Calculations on Mn4NiC2As (P-6m2) with LDA yield a net magnetization of 0.93 Bohr magnetons per atom.
Calculations on Co₅RuCu (I4mm) with PBEsol yield a net magnetization of 0.90 Bohr magnetons per atom.
With PBEsol, we obtain for MnPtPdZn (F-43m) (P = 4 GPa) a net magnetization of 1.04 Bohr magnetons per atom.
Calculations on NiFe₃O₆ (Cmmm) (-3% [001] uniaxial strain) with PBEsol yield a net magnetization of 0.26 Bohr magnetons per atom.
Calculations on ordered WVS₀.₅Te₃.₅ (P3m1) (+2% (0001) biaxial strain) with r2SCAN+rVV10 yield a net magnetization of 0.17 Bohr magnetons per atom.
Calculations on Ba₂CuSi₂O₇ (P-42₁m) (P = 6 GPa) with HSE06 yield a net magnetization of 0.08 Bohr magnetons per atom.
Calculations on Fe₅Co₄Ni (P4/m) with PBEsol yield a net magnetization of 2.11 Bohr magnetons per atom. In the lab, Fe5Co4Ni (alloy, Im-3m) shows a saturation moment per atom of 2.126 μB (300 K, VSM saturation at room temperature).
Calculations on CsFe2Bi2 (I4/mmm) with r2SCAN+SOC yield a net magnetization of 1.02 Bohr magnetons per atom.
Calculations on Cu₃TeF₈ (C222) (constrained to the Ag₃TeF₈ lattice) with LDA (remark: doubtful: it relaxed to a cell whose proportions differ from the given one's by over 8%) yield a net magnetization of 0.07 Bohr magnetons per atom.
With r2SCAN+SOC, we obtain for Pb2FeTaO6 (P4/mmm) (remark: not the ground state) a net magnetization of 0.48 Bohr magnetons per atom.
Calculations on Sc₅Mn₄Cu (P4/mmm) with PBEsol yield a net magnetization of 0.74 Bohr magnetons per atom.
With HSE06, we obtain for CoNi4Cu3 (Cmmm) (remark: doubtful: it relaxed to a cell whose proportions differ from the given one's by over 8%) a net magnetization of 0.67 Bohr magnetons per atom.
With HISS, we obtain for PuIn₂ (Fd-3m) a net magnetization of 1.98 Bohr magnetons per atom.
Calculations on YTiBr₆ (Fm-3m) with PBEsol+SOC yield a net magnetization of 0.13 Bohr magnetons per atom.
With v2-sregTM, we obtain for Sc₂MnCuGe₄ (Amm2) a net magnetization of 0.19 Bohr magnetons per atom.
With HSE12s, we obtain for ZrMn₆GaSi₅ (P-6m2) a net magnetization of 1.77 Bohr magnetons per atom.